1. GeSiO4 [P21], at 8 GPa: r²SCAN volume 12.5 A^3/atom
2. HoNd4Mn2Sb [I4/mcm]: PBE volume 27.7 A^3/atom
3. TaAl2 [No. 225]: PBE volume 20.5 A^3/atom
4. Ni4Cu3In7 [P3m1], at 10 GPa: PBEsol (remark: doubtful) volume 16.0 A^3/atom
5. Mo4S5Se3 [No. 156]: GFN1-xTB (tight binding) (remark: doubtful: it relaxed to a cell whose proportions differ from the given one's by over 8%) volume 18.8 A^3/atom
6. MgS [No. 216]: PBEsol+U volume 22.5 A^3/atom; vs experiment: MgS (Fm-3m): volume = 17.61 Å³/atom (diffraction)
7. Sn2GeSiO8 [No. 10]: revPBE+D3(BJ) volume 10.5 A^3/atom
8. MoPtS4 [No. 187]: GFN1-xTB (tight binding) (remark: doubtful: it relaxed to a cell whose proportions differ from the given one's by over 8%) volume 17.2 A^3/atom
9. Na [Im-3m]: PBE volume 37.1 A^3/atom; vs experiment: volume = 37.98 Å³/atom (78 K, diffraction)
10. MoReS3Se [No. 25]: rev-vdW-DF2 volume 18.2 A^3/atom
11. MgIn3 [No. 221]: MACE-MPA-0 (machine-learned potential) volume 25.1 A^3/atom
12. Zn3SSeTe [No. 156]: PBE volume 24.3 A^3/atom
13. La2PN [No. 123]: optB88-vdW volume 23.6 A^3/atom
14. Co3Ni3Sb2 [No. 99], +1% uniaxial strain along [100]: PBEsol volume 12.3 A^3/atom
15. Ga3AlO6 [R3], +1% biaxial strain in the (0001) plane: GFN1-xTB (tight binding) volume 10.5 A^3/atom
16. WSe2 [No. 205]: GFN1-xTB (tight binding) volume 19.3 A^3/atom; vs experiment: WSe2 (P63/mmc): volume = 20.26 Å³/atom (diffraction)
17. Co3GeSi4 [No. 146]: GFN1-xTB (tight binding) volume 13.1 A^3/atom
18. dhcp Pd, +1% biaxial strain in the (0001) plane: PBE volume 15.5 A^3/atom; vs experiment: unstrained Pd (Fm-3m): volume = 14.75 Å³/atom (diffraction)
19. SnOS [No. 198]: CHGNet 0.3.0 (machine-learned potential) volume 16.2 A^3/atom
20. Ruddlesden–Popper Sr3Ti2O7 [I4/mmm], -2.4% uniaxial strain along [110]: PET-OMat-S (machine-learned potential) volume 13.1 A^3/atom; vs experiment: unstrained Sr3Ti2O7 (I4/mmm): volume = 12.92 Å³/atom (diffraction)
21. ilmenite-type MnGeO3 [R-3], -1% uniaxial strain along [0001]: rigid-ion Morse (force field) volume 10.5 A^3/atom; vs experiment: unstrained MnGeO3 (Pbca): volume = 12.20 Å³/atom (diffraction)
22. TiO2 [No. 152]: PBEsol volume 19.7 A^3/atom; vs experiment: TiO2 (P42/mnm): volume = 10.41 Å³/atom (diffraction)
23. PtNiAgCu5 [Pmm2]: EAM (force field) volume 12.6 A^3/atom
24. InGaAlP3 [No. 8]: MACE-MPA-0 (machine-learned potential) volume 22.7 A^3/atom
25. Mn2Fe3Pt4Ni3 [Amm2], +1.5% uniaxial strain along [001]: PBE volume 13.4 A^3/atom
26. In3AlP3Sb [Amm2]: r²SCAN volume 26.5 A^3/atom
27. HfSi3O8 [No. 71]: r²SCAN volume 9.0 A^3/atom
28. MgZnSSe [No. 123]: PBEsol volume 17.9 A^3/atom
29. Ca2ZrHfO6 [No. 99]: PBE volume 14.3 A^3/atom
30. Sc2InGaO6 [R3], +1.5% biaxial strain in the (0001) plane: LDA volume 11.3 A^3/atom
31. AgAuSe [No. 63]: optB88-vdW (remark: doubtful: it relaxed to a cell whose proportions differ from the given one's by over 8%) volume 22.1 A^3/atom
32. GeSi5 [No. 44]: LDA volume 19.9 A^3/atom